We ran DFT (LDA) on hexagonal-diamond Ge (P6_3/mmc, hexagonal) (at 1.5 gigapascals) and found that its volume is 21.9 Å3/atom. Experimentally, Ge (Fd-3m) at ambient pressure has a volume of 22.63 Å³/atom (298 K, diffraction). We ran PET-MAD-S 1.6 (machine-learned potential) on trigonal ZrSn3S2Se6 (P3m1, trigonal) (remark: doubtful: it includes the strain energy of another functional's geometry) and found that its enthalpy of formation is -0.73 eV atom⁻¹. When trigonal NaAgBr2 (P3m1, trigonal) (using the NaAgCl2 cell parameters) is calculated with DFT (r2SCAN), the average nearest-neighbor distance is 2.784 Å and the Br-site bond length averaged over the 6 nearest neighbours is 2.785 Å. We ran DFT (PBEsol) on Li2MnF5 (C2/c) (+1% uniaxial strain along [010]) (remark: not the ground state) and found that its maximum distance from F to its first-shell neighbors is 2.255 Å and its average Poisson strain is -0.375 %. When rhombohedral InGa2AlO6 (R3, rhombohedral) ([1-100] axis strained by +1%, remaining dimensions unchanged) is calculated with HSE06@PBE, the computed electronic band gap is 4.21 eV. We ran PBE+D2 on tetragonal ScTiCu2 (P4/mmm, tetragonal) and found that its total magnetic moment per atom is 0.16 μB/atom. When LaYTa2O8 (P2) (+1.5% shear strain between [010] and [100]) is calculated with HSE06@PBE, the computed minimum vertical band gap is 6.086 eV. When tetragonal GaAlSb2 (P-4m2, tetragonal) is calculated with DFT (PBEsol), the computed minimum vertical band gap is 0.513 eV.